When Al substituting for Sb in Pd2InSb (P4/mmm) (25% Al) is calculated with GGA-PBEsol, the density of states within about 0.4 eV of the Fermi level is 0.346 states/eV per atom.
When a neutral manganese vacancy in Zn$_3$Mn (P4/mmm, no. 123) (32-atom cell) is calculated with GGA-PBE, the density of states within about 0.4 eV of the Fermi level is 0.465 states/eV per atom, the spin polarisation near the Fermi level is -7.33 %, the net spin moment of the cell is 3.599 μB and the largest spin moment on one atom is 3.130 μB.
We ran GGA-PBE on a substitutional molybdenum impurity in body-centered cubic V (1 in 32) and found that its density of states within about 0.4 eV of the Fermi level is 1.578 states/eV per atom.
We ran RPBE on Co (Fm-3m, no. 225) and found that its density of states within about 0.4 eV of the Fermi level is 1.126 states/eV per atom, its spin polarisation near the Fermi level is -70.08 % and its largest spin moment on one atom is 1.682 μB. In experiments on Co (cubic close-packed (fcc), nanocrystalline, Fm-3m), the ordered moment is 1.8 μB (film, 21.6 nm, for Co, 300 K, SQUID magnetometry).
When a neutral H interstitial in Cu3Ga (P63/mmc) (24-atom cell) is calculated with r²SCAN (remark: doubtful), the density of states within about 0.4 eV of the Fermi level is 0.249 states/eV per atom.
When substitutional zirconium on the titanium site in TiHfC (Cmmm, no. 65) (1 in 8) is calculated with GGA-PBEsol, the density of states within about 0.4 eV of the Fermi level is 0.624 states/eV per atom.
We ran PBE+D3(BJ) on 2H-NbSe2 (P63/mmc) (remark: doubtful) and found that its density of states within about 0.4 eV of the Fermi level is 0.699 states/eV per atom.
We ran GGA-PBEsol on substitutional magnesium on the scandium site in Au$_2$Sc (I4/mmm, no. 139) (1 in 9) and found that its density of states within about 0.4 eV of the Fermi level is 0.356 states/eV per atom.